Simulation summary

InAlO3 [Cm] was studied in HSE06@PBE, where its calculated smallest direct gap equals 3.726 eV. Within MACE-MPA-0 (machine-learned potential), a two-dimensional structure of TiSnS4 (+1.5% equibiaxial in-plane strain) is found to have a strain-induced change in total energy of 4.162 meV/atom and a mean in-plane stress (σxx + σyy)/2 (negative in compression) of 1.147 N/m. Mg3Y2Bi4 [P-43m] was studied in r²SCAN, where its cell volume per atom equals 37.2 A^3/atom. tetragonal HZO [P-4m2, #115] (uniaxial strain ∥ [001]: +2.4%) was studied in PBEsol, where its unit-cell parameter a equals 3.560 angstrom, its c-axis lattice parameter equals 5.278 angstrom, its crystallographic density Dx equals 8.283 g/cc, its mean nearest-neighbor separation equals 2.057 angstrom, its shortest O–X distance (X in the first shell) equals 2.052 angstrom and its longest center-to-vertex distance in the O coordination polyhedron equals 2.063 angstrom. tetragonal NaBiZr2O6 [P4mm, #99] was studied in MACE-MPA-0+D3(BJ) (machine-learned potential), where its minimum optical phonon frequency ω_min at the Γ point (imaginary modes negative) equals -39.24 cm⁻¹. HfSnSi2O8 [I-4m2] was studied in LDA, where its ΔHf equals -3.10 eV atom⁻¹. tetragonal HfSnGe2O8 [I-4m2, #119] was studied in r²SCAN (remark: doubtful: it includes the strain energy of another functional's geometry), where its ΔHf equals -2.29 eV atom⁻¹. rhombohedral Pb5SeTe4 [R-3m, #166] (uniaxial strain ∥ [11-20]: -4.5%) was studied in LDA, where its strain-induced change in total energy equals 11.88 meV/atom and its uniaxial stress σ (positive in tension) equals -2.624 GPa. Within PBE+D3(BJ), 4H-SnS2 [P63mc] is found to have a unit-cell parameter a of 3.666 angstrom, a c-axis lattice parameter of 11.64 angstrom, a crystallographic density Dx of 4.483 g/cc and a mean nearest-neighbor separation of 2.582 angstrom. When SnS2 (P63mc) is measured, a = 3.645 Å (4H). When SnS2 (P-3m1) is measured, the density is 4.49 g/cm³. orthorhombic Hf3Ru2N5 [Immm, #71] was studied in SevenNet-l3i5 (machine-learned potential) (remark: without LO-TO splitting), where its highest-frequency Γ mode without LO–TO splitting equals 537 cm⁻¹. Within vdW-DF-cx, 3R-niobium disulfide is found to have a density of states within about 0.2 eV of the Fermi energy of 0.878 states/eV per atom, a mean Fermi velocity ⟨vF⟩ of 2.443 10⁵ m/s, a direction-averaged Drude plasma frequency of 3.139 eV, an in-plane Drude plasma frequency of 3.619 eV, a Drude plasma frequency for light polarized along c of 1.833 eV and a ρ0λ averaged over transport directions of 14.60 10⁻¹⁶ Ω m². Within PBEsol, trigonal BGaAlSb3 [P3m1, #156] is found to have a crystallographic density Dx of 5.190 g/cc, a mean nearest-neighbor separation of 2.466 angstrom, a unit-cell parameter a of 4.125 angstrom, a c-axis lattice parameter of 10.26 angstrom and a mean B-site bond distance (CN = 4) of 2.426 angstrom. Within HSE06@PBE, Bi4O3S3 [C2] is found to have a calculated energy band gap of 1.39 eV. orthorhombic TiW [Cmmm, #65] (uniaxial strain ∥ [010]: +3%) was studied in PET-MAD-S 1.6 (machine-learned potential), where its cell volume per atom equals 16.3 A^3/atom. Within PBEsol, GaAlN2 [P3m1] is found to have a bulk elastic modulus of 197 GPa. Within PBE, orthorhombic V2TaMoO8 [Cmmm, #65] (uniaxial strain ∥ [100]: -0.75%) is found to have a cell volume per atom of 10.9 A^3/atom. Within PBE, calcite-type lutetium borate is found to have a static k value of 12.3. tetragonal Hf2SnSiO8 [I-4m2, #119] (under biaxial strain of +1.5% in the (001) plane) was studied in HSE06@PBE, where its calculated energy band gap equals 5.07 eV. HfSnO4 [P-3m1] (+1% biaxial strain in the (0001) plane) was studied in LDA, where its cell volume per atom equals 13.0 A^3/atom. Within PBE, rhombohedral Sc2FeBiO6 [R3, #146] is found to have a ΔHf of -2.30 eV atom⁻¹. Within RPBE, hexagonal Ti6GaAs [P-6m2, #187] is found to have a density of states within about 0.2 eV of the Fermi energy of 0.890 states/eV per atom. Within PBEsol, KLaTi2O6 [Amm2] is found to have a unit-cell parameter a of 7.812 angstrom, a b of 5.501 angstrom, a c-axis lattice parameter of 5.501 angstrom, a crystallographic density Dx of 5.194 g/cc and a mean nearest-neighbor separation of 2.088 angstrom. beta-MgCl2 [P-3m1] was studied in PBE+D3(BJ), where its cell volume per atom equals 22.1 A^3/atom. In the lab, it shows a volume of 22.68 Å³/atom (diffraction). Within PBE, magnetite (iron(II,III) oxide) [Fd-3m, #227] (under biaxial strain of -0.8% in the (001) plane) is found to have a density of states within about 0.4 eV of the Fermi energy of 0.488 states/eV per atom and a maximum local spin moment of 3.503 μ_B. Measurements on unstrained Fe3O4 (Fd-3m) find an ordered moment of 3.6 μB (single crystal, for Fe, 298 K, B (octahedral) site, possibly 1.2% Ti, room temperature uncertain). rhombohedral Ga2Al3P2As3 [R3m, #160] (+3% strain along the [1-100] axis, no transverse cell relaxation) was studied in PBEsol, where its direction-averaged hole mass mh (harmonic mean) equals 0.199 m₀, its strain-induced change in total energy equals 8.237 meV/atom and its uniaxial stress σ (positive in tension) equals 4.042 GPa. LiNbO3-type TiFeO3 (uniaxial strain ∥ [0001]: +2.4%) was studied in PBE, where its net magnetic moment μ equals 0.00 μB per atom. orthorhombic Na2VWO6 [Pnn2, #34] was studied in PBE+U, where its unit-cell parameter a equals 5.229 angstrom, its b equals 5.538 angstrom and its c-axis lattice parameter equals 8.529 angstrom. Within PBE, a two-dimensional structure of iron selenide (-1.6% equibiaxial in-plane strain) (remark: doubtful) is found to have a calculated energy band gap of 0.00 eV. monoclinic lithium hydroxide [P2_1/m, #11] was studied in GW (G0W0 from PBEsol), where its calculated smallest direct gap equals 7.549 eV. Within r2SCAN+D4, InBeN [P21/c] is found to have a ΔHf of -0.50 eV atom⁻¹. Within PBE+U, cubic Li20ErGd2As6 [Fm-3m, #225] is found to have a cell volume per atom of 18.6 A^3/atom. rhombohedral Sn3CuO4 [R3m, #160] (at 1 GPa) was studied in LDA (remark: doubtful), where its cell volume per atom equals 15.5 A^3/atom.